Simulation summary

| formula | symmetry | case | theory | remark | work function [eV] | measured |
|---|---|---|---|---|---|---|
| Cu | - | slab cut parallel to the (001) plane, about 11 Å thick | optB86b-vdW | - | 4.66 | - |
| orthorhombic TiVSi4 | F222 | (110)-oriented surface, 6.1 Å film | WC | - | 4.07 | - |
| SnSTe | P3m1 | sheet, 3 layers | PBEsol+D3(BJ)+SOC | doubtful | 4.90 | - |
| orthorhombic PtNiGe2 | Pmc21 | (010)-oriented surface, 6.0 Å film | DFT-PBE | - | 4.58 | - |
| orthorhombic Ni2InSb | Pmn21 | (100)-oriented surface, 5.7 Å film | DFT (LDA) | - | 4.72 | - |
| 2H-Ag | - | (0001)-oriented surface, 11.8 Å film | DFT (LDA) | - | 4.96 | Ag (Fm-3m): work function = 4.3 eV (bulk) |
| SnO | - | Sb substituting for Sn in a sheet, 25% Sb | MS2 | doubtful | 2.95 | - |
| tetragonal TiCo2Al2 | I4mm | (110)-oriented surface, 4.0 Å film | DFT-PBEsol | - | 4.49 | - |
| CoAgCu | I4mm | (110) surface, 3.7 Å film | PW91 | - | 4.49 | - |
| monoclinic HfZrSe2Te2 | Pm | atomically thin sheet, 3 layers | DFT-PBEsol | doubtful | 4.89 | - |
| pyrite-type NiS2 | Pa-3 | (001)-oriented surface, 11.0 Å film | DFT-PBE | - | 4.75 | - |
| tolbachite (CuCl2) | C2/m | sheet, 2 layers | DFT (LDA) | - | 6.79 | - |
| monoclinic HfTiGe2Si2 | C2 | (100)-oriented surface, 4.4 Å film | DFT-PBEsol | - | 4.28 | - |
| InP | - | slab cut parallel to the (10-10) plane, about 10 Å thick | DFT-PBEsol | - | 5.34 | - |
| monoclinic Ir2B3 | C2/m | (100)-oriented surface, 5.2 Å film | DFT-PBE | - | 5.56 | - |
| TaWS4 | - | atomically thin sheet | DFT-r2SCAN | - | 5.99 | - |
| LaCo2B2 | I4/mmm | (100) surface, 7.1 Å film | DFT-PBEsol | - | 3.90 | - |
| W2AlN | P63/mmc | (10-10) surface, 7.4 Å film | DFT-PBEsol | - | 3.87 | - |
| TiOBr | - | Pt substituting for Ti in a sheet, 12.5% Pt | DFT-r2SCAN | doubtful | 5.01 | - |
| RhCo2 | Immm | (010) surface, 3.6 Å film | DFT-PBEsol | - | 4.63 | - |
| tetragonal CuAsN2 | I-42d | (110)-oriented surface, 6.4 Å film | DFT-PBE | - | 5.05 | - |
| monoclinic TiGeSi | C2/c | (001)-oriented surface, 8.7 Å film | DFT-PBE | - | 3.81 | - |
| monoclinic AgAl5 | C2/m | (100)-oriented surface, 21.0 Å film | DFT-PBEsol | - | 4.10 | - |
| Bi2InSbTe6 | - | neutral V_Te defect (site 4 of 6) in a sheet, 20-atom cell | DFT-r2SCAN | - | 4.52 | - |
| perovskite YTiO3 | - | (100)-oriented surface, 11.4 Å film | DFT-PBEsol | - | 2.97 | - |
| tetragonal Li2GaPTe | P4/mmm | (110)-oriented surface, 7.6 Å film | DFT-PBE | - | 4.40 | - |
| 1T-TiTe2 | P-3m1 | sheet, 4 layers | r2SCAN+rVV10 | - | 4.96 | TiTe2 (1T-CdI2 type, P-3m1): work function = 5.5 eV ((001) face, very-low-energy electron diffraction) |
| tetragonal CuZnAl4 | I422 | (100)-oriented surface, 12.2 Å film | PBE+D3(BJ) | - | 4.32 | - |
| FeB-type TiSi | - | (100)-oriented surface, 6.5 Å film | DFT-PBEsol | - | 3.01 | - |
| L21 VCo2Al | - | (110)-oriented surface, 8.0 Å film | DFT-r2SCAN | doubtful | 4.72 | - |
| orthorhombic K2PbPCl | Cmmm | (100)-oriented surface, 6.5 Å film | DFT (LDA) | - | 2.41 | - |
| Heusler ZrCo2Sn | Fm-3m | (110) surface, 4.4 Å film | r2SCAN+rVV10 | doubtful | 3.93 | - |